r2SCAN predicts that Co7Ge4 [P-6m2] has a magnetic moment per atom of 0.00 μB per atom.
r2SCAN predicts that Sr2LuOsO6 [P21/c] has a magnetic moment per atom of 0.00 μB per atom.
r2SCAN+rVV10 gives monoclinic F$_{8}$PuSn$_{2}$ [C2/m] a magnetic moment per atom of 0.36 μB per atom.
r2SCAN gives tetragonal Ag$_{2}$Ba$_{2}$NiO$_{2}$Se$_{2}$ [I4/mmm] a magnetic moment per atom of 0.00 μB per atom.
r2SCAN+U gives tetragonal FeO$_{6}$Ru$_{2}$ [P4$_{2}$/mnm] a magnetic moment per atom of 0.00 μB per atom.
r2SCAN gives trigonal CCrFeGa [P$\bar{3}$m1] a magnetic moment per atom of 0.00 μB per atom.
r2SCAN predicts that GdRh4B4 [P42/nmc] has a magnetic moment per atom of 0.00 μB per atom.
r2SCAN gives tetragonal Ge$_{2}$IrNiY [I$\bar{4}$m2] a magnetic moment per atom of 0.00 μB per atom.
r2SCAN+U predicts that triclinic Mn$_{7}$O$_{48}$P$_{12}$Sn [P1] has a magnetic moment per atom of 0.16 μB per atom.
r2SCAN gives cubic Mn$_{4}$NbZn [F$\bar{4}$3m] a magnetic moment per atom of 0.00 μB per atom.
r2SCAN gives FeB-type MnB [Pnma] a magnetic moment per atom of 1.04 μB per atom. When it is measured, the saturation moment per atom is 0.92 μB (10 K, vibrating sample magnetometry).
r2SCAN+U predicts that rhombohedral Br$_{6}$CeLi$_{2}$Tl [R3] has a magnetic moment per atom of 0.10 μB per atom.
r2SCAN+U gives tetragonal Cl$_{6}$FeK$_{2}$Mn [I4/m] a magnetic moment per atom of 0.10 μB per atom.
r2SCAN+rVV10 gives K2YCrSe4 [P2/m] a magnetic moment per atom of 0.00 μB per atom.
r2SCAN gives tetragonal LaRu$_{2}$Si$_{2}$Sr [P4mm] a magnetic moment per atom of 0.00 μB per atom.
r2SCAN predicts that trigonal AsN$_{2}$Np$_{2}$ [P$\bar{3}$m1] has a magnetic moment per atom of 1.00 μB per atom.
r2SCAN predicts that orthorhombic Fe$_{3}$Ta$_{4}$V [Pmmm] has a magnetic moment per atom of 0.00 μB per atom.
r2SCAN gives hexagonal B$_{3}$Fe$_{2}$ [P6$_{3}$/mmc] a magnetic moment per atom of 0.00 μB per atom.
r2SCAN predicts that monoclinic Ag$_{2}$Se$_{6}$UV$_{2}$ [C2/m] has a magnetic moment per atom of 0.55 μB per atom.
r2SCAN predicts that monoclinic Li$_{2}$N$_{4}$PuSr$_{2}$ [C2/m] has a magnetic moment per atom of 0.00 μB per atom.
r2SCAN+rVV10 predicts that Ba2U3S9 [C2/c] has a magnetic moment per atom of 0.00 μB per atom.
r2SCAN+rVV10 gives Na2CeAcS4 [P2/m] a magnetic moment per atom of 0.12 μB per atom.
r2SCAN gives CaLa2Co2 [Cmmm] a magnetic moment per atom of 0.00 μB per atom.
r2SCAN+U predicts that rhombohedral Cl$_{2}$Ni$_{7}$O$_{18}$Te$_{6}$ [R$\bar{3}$] has a magnetic moment per atom of 0.00 μB per atom.